- UAsTe [P4/nmm]: PBEsol ρ_calc 10.21 g/cm^3, mean nearest-neighbor separation 2.968 angstrom, unit cell dimension a 4.077 angstrom, c 8.617 angstrom, average nearest-neighbor distance at the 9-coordinate U site 3.042 angstrom [experiment: a = 4.167, c = 8.764 Å (diffraction); UAsTe (UGeTe type, I4/mmm): density 9.836 g/cm³ (X-ray diffraction)]
- NiMn2TiO6 [R3]: PBEsol ρ_calc 5.315 g/cm^3, mean nearest-neighbor separation 1.911 angstrom, unit cell dimension a 4.957 angstrom, c 13.76 angstrom, average nearest-neighbor distance at the 6-coordinate Mn site 1.990 angstrom
- lithium aluminum selenide (LiAlSe2) [I-42d]: PBEsol ρ_calc 3.478 g/cm^3, mean nearest-neighbor separation 2.431 angstrom, unit cell dimension a 5.851 angstrom, c 10.70 angstrom, average nearest-neighbor distance at the 4-coordinate Li site 2.535 angstrom
- sodium copper sulfide (NaCuS) [P6_3/mmc]: r2SCAN ρ_calc 3.730 g/cm^3, mean nearest-neighbor separation 2.505 angstrom, unit cell dimension a 3.898 angstrom, c 8.023 angstrom, average nearest-neighbor distance at the 2-coordinate Na site 3.015 angstrom
- Au2ZnSiS4 [Pc]: r2SCAN ρ_calc 5.753 g/cm^3, mean nearest-neighbor separation 2.207 angstrom, unit cell dimension a 6.340 angstrom, b lattice parameter 6.527 angstrom, c 10.60 angstrom, lattice angle β of the conventional cell 125.9 degrees
- ordered GaSe0.5S0.5 [R3m], R3m ordered phase, 33% dissimilar pairs: HSE06+D3 ρ_calc 4.401 g/cm^3, mean nearest-neighbor separation 2.397 angstrom
- Nb15Mn intermetallic [Cmmm]: r2SCAN ρ_calc 8.595 g/cm^3, mean nearest-neighbor separation 2.783 angstrom, unit cell dimension a 6.537 angstrom, b lattice parameter 9.253 angstrom, c 9.254 angstrom, average nearest-neighbor distance at the 8-coordinate Mn site 2.771 angstrom
- Cd2NF [I4_1/amd]: r2SCAN ρ_calc 7.268 g/cm^3, mean nearest-neighbor separation 2.348 angstrom, unit cell dimension a 4.636 angstrom, average nearest-neighbor distance at the 5-coordinate Cd site 2.352 angstrom
- C8H4N2O2 [P2_1/c]: HSE06+D3 ρ_calc 1.540 g/cm^3, mean nearest-neighbor separation 1.217 angstrom, unit cell dimension a 3.812 angstrom, b lattice parameter 16.20 angstrom, c 6.683 angstrom, lattice angle β of the conventional cell 123.2 degrees
- scandium lutetium aluminum oxide (ScLuAl2O6) [P-3m1]: PBEsol ρ_calc 5.680 g/cm^3, mean nearest-neighbor separation 1.921 angstrom, unit cell dimension a 3.293 angstrom, c 11.51 angstrom, average nearest-neighbor distance at the 6-coordinate Lu site 2.192 angstrom
- GeTiO3 [P4mm]: HSE06 ρ_calc 4.370 g/cm^3, mean nearest-neighbor separation 1.896 angstrom, unit cell dimension a 3.722 angstrom, c 4.623 angstrom, average nearest-neighbor distance at the 5-coordinate Ti site 1.912 angstrom
- sodium gold sulfide (NaAuS2) [C2/m]: PBEsol ρ_calc 5.225 g/cm^3, mean nearest-neighbor separation 2.475 angstrom, unit cell dimension a 8.785 angstrom, b lattice parameter 3.547 angstrom, c 6.910 angstrom, lattice angle β of the conventional cell 123.0 degrees
- TiTaNi5Pt intermetallic [Pmm2]: r2SCAN ρ_calc 12.00 g/cm^3, mean nearest-neighbor separation 2.555 angstrom, unit cell dimension a 3.673 angstrom, b lattice parameter 3.694 angstrom, c 7.318 angstrom, average nearest-neighbor distance at the 12-coordinate Ni site 2.593 angstrom
- C8H9IN2O3 [P-1]: HSE06+D3 ρ_calc 1.977 g/cm^3, mean nearest-neighbor separation 1.161 angstrom, unit cell dimension a 7.868 angstrom, b lattice parameter 8.751 angstrom, c 9.271 angstrom, average distance from the I site to its first coordination shell 2.061 angstrom
- potassium gold arsenide (K5AuAs2) [R-3m]: HSE06 ρ_calc 3.480 g/cm^3, mean nearest-neighbor separation 3.088 angstrom, unit cell dimension a 5.725 angstrom, c 27.35 angstrom, average distance from the As site to its first coordination shell 2.495 angstrom
- Al7As5Sb2 [R3m]: r2SCAN ρ_calc 3.877 g/cm^3, mean nearest-neighbor separation 2.492 angstrom, unit cell dimension a 4.115 angstrom, c 70.71 angstrom, average nearest-neighbor distance at the 4-coordinate Al site 2.523 angstrom
- Sc2TiInO6 [R3]: r2SCAN ρ_calc 4.912 g/cm^3, mean nearest-neighbor separation 2.055 angstrom, unit cell dimension a 5.335 angstrom, c 14.34 angstrom, average nearest-neighbor distance at the 3-coordinate In site 2.122 angstrom
- CdZn5STe3Se2 [Pm]: HSE06 ρ_calc 5.328 g/cm^3, mean nearest-neighbor separation 2.513 angstrom, unit cell dimension a 7.289 angstrom, b lattice parameter 4.194 angstrom, c 10.32 angstrom, lattice angle β of the conventional cell 90.34 degrees
- BeZnSnGeP4 [Aem2]: HSE06 ρ_calc 4.044 g/cm^3, mean nearest-neighbor separation 2.296 angstrom, unit cell dimension a 7.657 angstrom, b lattice parameter 7.656 angstrom, c 10.92 angstrom
- Sr2Rh4NiSn3 intermetallic [P-4m2]: PBEsol ρ_calc 8.110 g/cm^3, mean nearest-neighbor separation 2.734 angstrom, unit cell dimension a 4.354 angstrom, c 10.82 angstrom, average distance from the Sn site to its first coordination shell 2.595 angstrom
- Sn3GeO [Cmcm]: r2SCAN ρ_calc 6.981 g/cm^3, mean nearest-neighbor separation 2.560 angstrom, unit cell dimension a 3.944 angstrom, b lattice parameter 11.85 angstrom, c 9.057 angstrom, average nearest-neighbor distance at the 2-coordinate Sn site 2.549 angstrom
- Co2PdPtNi5 intermetallic [P-1], P-1 ordered phase, 100% dissimilar pairs: r2SCAN ρ_calc 11.20 g/cm^3, mean nearest-neighbor separation 2.471 angstrom, unit cell dimension a 5.677 angstrom, b lattice parameter 6.740 angstrom, c 6.765 angstrom
- calcium lead tin oxide (CaPbSn2O6) [Fm-3m]: r2SCAN ρ_calc 7.239 g/cm^3, mean nearest-neighbor separation 2.195 angstrom, unit cell dimension a 8.107 angstrom, smallest separation between any lead atom and another atom 2.866 angstrom
- HfTiSn2Se2Te6 [P1]: r2SCAN+D3(BJ) ρ_calc 6.411 g/cm^3, mean nearest-neighbor separation 2.727 angstrom, unit cell dimension a 7.688 angstrom, b lattice parameter 7.695 angstrom, c 7.799 angstrom, average nearest-neighbor distance at the 6-coordinate Sn site 2.891 angstrom
- Sc4Sb2AsP [P-3m1]: r2SCAN ρ_calc 4.879 g/cm^3, mean nearest-neighbor separation 2.774 angstrom, unit cell dimension a 3.959 angstrom, c 13.27 angstrom, average distance from the Sc site to its first coordination shell 2.791 angstrom
- WTiS2Se2 [P3m1]: r2SCAN+rVV10 ρ_calc 6.282 g/cm^3, mean nearest-neighbor separation 2.483 angstrom, unit cell dimension a 3.369 angstrom, c 12.20 angstrom, average nearest-neighbor distance at the 6-coordinate Ti site 2.415 angstrom
- Pb3Zn4S3Te4 [R3m]: r2SCAN ρ_calc 5.791 g/cm^3, mean nearest-neighbor separation 2.635 angstrom, unit cell dimension a 4.128 angstrom, c 86.86 angstrom, average nearest-neighbor distance at the 4-coordinate Pb site 3.075 angstrom
- RhCoNi2Pt2 intermetallic [Cm]: PBEsol ρ_calc 14.56 g/cm^3, mean nearest-neighbor separation 2.501 angstrom, unit cell dimension a 9.865 angstrom, b lattice parameter 2.662 angstrom, c 6.023 angstrom, lattice angle β of the conventional cell 105.1 degrees
- Na2Li4Ac2BiSb3 [Cm]: HSE06 ρ_calc 5.846 g/cm^3, mean nearest-neighbor separation 2.974 angstrom, unit cell dimension a 17.74 angstrom, b lattice parameter 4.805 angstrom, c 8.315 angstrom, lattice angle β of the conventional cell 117.9 degrees
- C2H7N3Se2 [P-1]: HSE06+D3 ρ_calc 2.583 g/cm^3, mean nearest-neighbor separation 1.213 angstrom, unit cell dimension a 4.725 angstrom, b lattice parameter 7.204 angstrom, c 9.013 angstrom, average distance from the Se site to its first coordination shell 1.881 angstrom
- IrNi3Ge2 [P3m1]: PBEsol ρ_calc 11.53 g/cm^3, mean nearest-neighbor separation 2.387 angstrom, unit cell dimension a 4.038 angstrom, c 10.47 angstrom, average distance from the Ir site to its first coordination shell 2.595 angstrom
- silver bismuth oxide (AgBi3O6) [P2/m]: r2SCAN ρ_calc 9.020 g/cm^3, mean nearest-neighbor separation 2.145 angstrom, unit cell dimension a 3.944 angstrom, b lattice parameter 5.686 angstrom, c 6.957 angstrom, lattice angle β of the conventional cell 101.4 degrees